Computed values

Crystal	Space group	Case	Functional	Remark	Highest phonon wavenumber at q = 0 (without LO–TO splitting) [1/cm]	lab value
silver cadmium thorium telluride (Ag₂CdThTe₄)	P2/m, no. 10	-	DFT (r2SCAN)	without LO-TO splitting	141	-
HfO2	Pca21	-1% biaxial strain in the (100) plane	DFT (PBEsol)	without LO-TO splitting	737	unstrained HfO2 (P21/c): highest zone-centre phonon 773 cm⁻¹ (Raman scattering)
palladium telluride (Pd₇Te)	Fm3̄m, no. 225	-	DFT (PBEsol)	without LO-TO splitting	221	-
ruthenium copper bismuth oxide (RuCuBi₂O₆)	R3, no. 146	-	DFT (PBEsol)	not the ground state; doubtful: the cell's symmetry or starting geometry may have kept it from a lower structure; without LO-TO splitting	587	-
Cu3InC	Pm-3m	on the lattice of Ni3InC	hybrid DFT (HSE06)	without LO-TO splitting	721	-
Cs₂TeI₄	I4/mmm, no. 139	-	PET-MAD-S 1.6 (machine-learned potential)	without LO-TO splitting	135	-
stannite Cu₂CoSnS₄	-	-	PET-OMat-S (machine-learned potential)	not the ground state; without LO-TO splitting	317	-
strontium scandium niobium oxide (Sr₂ScNbO₆)	R3̄, no. 148	constrained to the Sr₂ScBiO₆ lattice	LC-ωPBE	without LO-TO splitting	820	-
lithium silver scandium oxide (LiAg₂Sc₃O₆)	C2/m, no. 12	-	DFT (r2SCAN)	without LO-TO splitting	656	-
zinc telluride (ZnTe)	P6₄22, no. 181	-	DFT (r2SCAN)	without LO-TO splitting	190	ZnTe (zinc blende, F-43m): highest zone-centre phonon 177 cm⁻¹ (single crystal, 300 K, off-resonance Raman)
yttrium copper silver carbide (Y₂CuAgC)	P4/mmm, no. 123	-	MACE-MPA-0 (machine-learned potential)	without LO-TO splitting	600	-
sodium cadmium tin chloride (Na₂CdSnCl₆)	R3, no. 146	-	DFT (r2SCAN)	without LO-TO splitting	246	-
NbMoS₃Se	P3m1, no. 156	under uniaxial strain of -1.5% in the [112̄0] direction	rVV10	without LO-TO splitting	401	-
Al₂B₂P₃As	P3m1, no. 156	-	BEEF-vdW	without LO-TO splitting	712	-
Ba2RuRhPb2	P-4m2	-	hybrid DFT (HSE06)	without LO-TO splitting	173	-
TiRh2Cu	P4/mmm	-	hybrid DFT (HSE06)	without LO-TO splitting	244	-
Cu₂GeS₂Se	Imm2, no. 44	under biaxial strain of -0.5% in the (001) plane	DFT (r2SCAN)	without LO-TO splitting	389	-
aluminum indium nitride (AlIn₃N₄)	P4̄3m, no. 215	-	hybrid DFT (HSE06)	without LO-TO splitting	653	-
cobalt nickel germanide (CoNi₂Ge₃)	P4/mmm, no. 123	-	DFT (r2SCAN)	without LO-TO splitting	218	-
In₃AlNAs₃	Cm, no. 8	-	MACE-MPA-0 (machine-learned potential)	without LO-TO splitting	571	-
InAl₃PAs₃	P3m1, no. 156	-	DFT (PBEsol)	without LO-TO splitting	385	-
L10 VPt	-	+4.5% biaxial strain in (100), no Poisson relaxation	hybrid DFT (HSE06)	without LO-TO splitting	175	-
CrNi2Ag	P4/mmm	at 5 GPa	hybrid DFT (HSE06)	without LO-TO splitting	307	-
strontium silver palladium silicide (SrAgPdSi₂)	I4̄m2, no. 119	-	SevenNet-l3i5 (machine-learned potential)	without LO-TO splitting	368	-